First-principles data

Sc3PS2 [Immm] by r2SCAN → V/N 18.2 Å³/atom
AgHgAlGaO$_4$ [P$\bar{6}$m2], periodic 2/2 multilayer by SevenNet-l3i5 (machine-learned potential) → V/N 12.5 Å³/atom
Cu$_2$CdGeSe$_2$S$_2$ [P$\bar{4}$2m], periodic 2/2 multilayer by PET-OMAD-S (machine-learned potential) → V/N 20.9 Å³/atom
TiRh$_2$ [C2/m] by PBEsol → V/N 14.0 Å³/atom
Sc4AuCuAgCd [R3m], 1 + 1 superlattice by r²SCAN+D3(BJ) → V/N 19.1 Å³/atom
AcHFI [R3m] by PET-MAD-S 1.6+D3(BJ) (machine-learned potential) → V/N 22.7 Å³/atom
Y$_2$Hf$_4$C$_3$N$_3$ [P2/m], periodic 1/1 multilayer by r2SCAN → V/N 13.0 Å³/atom
ordered Sr$_{0.5}$Ca$_{0.5}$IrO$_3$ [C2/m], periodic 2/2 multilayer by HSEsol → V/N 11.4 Å³/atom
Cr$_3$Sn [P6$_3$/mmc] by PBEsol → V/N 13.8 Å³/atom
zinc-blende GaN [F$\bar{4}$3m] by LAK → V/N 11.8 Å³/atom [experiment: GaN (P63mc): volume 11.52 Å³/atom (diffraction)]
MgCdScN [P2/c], periodic 2/2 multilayer by HSE06 → V/N 18.1 Å³/atom
ordered TaMo$_{1.5}$W$_{1.5}$ [Pmmm], periodic 1/1 multilayer by HSE06 → V/N 16.1 Å³/atom
MnB [I4$_1$/amd] by PBEsol → V/N 8.0 Å³/atom [experiment: MnB (Pnma): volume 8.59 Å³/atom (300 K, diffraction)]
LiNbO3-type ZnTiO$_3$ [R3c] by r2SCAN → V/N 10.3 Å³/atom
NbMoRu$_2$Co$_2$ [P$\bar{6}$m2], periodic 1/1 multilayer by PBEsol → V/N 13.1 Å³/atom
TiNi5 [Cmmm] by MACE-MPA-0 (machine-learned potential) → V/N 11.5 Å³/atom
Cs2Cu2SSe [Amm2] by PBEsol → V/N 33.9 Å³/atom
Na2Cu2BrClI2 [P3m1], 1 + 1 superlattice by r2SCAN → V/N 29.8 Å³/atom
SrNiS3 [P63/mmc] by r²SCAN+rVV10 → V/N 19.9 Å³/atom
CuBSeS [I2$_1$2$_1$2$_1$], periodic 1/1 multilayer by r2SCAN → V/N 15.4 Å³/atom
CdGeP2 [R3m] by PET-MAD-S 1.6 (machine-learned potential) → V/N 23.2 Å³/atom [experiment: CdGeP2 (I-42d): volume 22.15 Å³/atom (diffraction)]
ScHfN$_2$ [P4/mmm] by r²SCAN-L → V/N 11.4 Å³/atom
TaWRh$_4$Ni$_2$ [Cm], periodic 2/2 multilayer by r2SCAN → V/N 13.5 Å³/atom
Ca$_4$LaLuGe$_2$N$_2$ [P4/mmm], periodic 2/2 multilayer by SevenNet-0 (machine-learned potential) → V/N 22.1 Å³/atom